Formula & Symmetry & System & Theory & Remark & Static ε_r & measured \\
\hline
rhombohedral SrCaPBr & R3m & - & DFT (PBEsol) & - & 12.7 & - \\
monoclinic cesium dititanate & C2/m & - & r2SCAN meta-GGA & - & 11.2 & - \\
rhombohedral CdIn2SiO6 & R3 & - & DFT (PBEsol) & - & 14.7 & - \\
monoclinic ZnSiPSb & Cc & +1.5% biaxial strain in the (001) plane & r2SCAN meta-GGA & doubtful & 13.9 & - \\
rock-salt strontium oxide & Fm-3m & -0.8% biaxial strain in the (001) plane & DFT (PBEsol) & - & 18.7 & unstrained SrO (Fm-3m): static permittivity = 13.3 (273 K, dielectric measurement at 2 MHz) \\
BaPdH2 & R-3m & - & DFT (PBEsol) & doubtful & 17.0 & - \\
K2Li2ThO4 & C2/m & - & r2SCAN meta-GGA & - & 10.0 & - \\
Fr2MgH4 & I4/mmm & - & DFT (PBEsol) & - & 10.1 & - \\
rhombohedral LiMgH3 & R3c & +2.25% shear strain between [11-20] and [1-100] & DFT (PBEsol) & - & 10.7 & - \\
tetragonal Ga4Al2P3As3 & P-4m2 & +4.5% uniaxial strain along [100] & DFT (PBEsol) & doubtful & 13.5 & - \\
cubic magnesium telluride & F-43m & -1% uniaxial strain along [001] & DFT (PBEsol) & - & 7.9 & unstrained MgTe (β, wurtzite, P63mc): static permittivity = 6.1 \\
tetragonal Ba2SSe & P4/mmm & on the lattice of Sr2SSe & DFT (PBEsol) & - & 12.6 & - \\
rhombohedral Cs2Rb2BeAsP & R3m & - & DFT (PBEsol) & doubtful & 9.1 & - \\
hexagonal CsCaCO3F & P-6m2 & - & r2SCAN meta-GGA & - & 8.8 & - \\
hexagonal yttrium oxide & P-3m1 & +2.4% biaxial strain in the (0001) plane & DFT (PBEsol) & - & 21.6 & unstrained Y2O3 (cubic, Ia-3): static permittivity = 15 \\
wolframite-type ScTaO4 & P2/c & +1% uniaxial strain along [100] & DFT (PBEsol) & - & 23.8 & - \\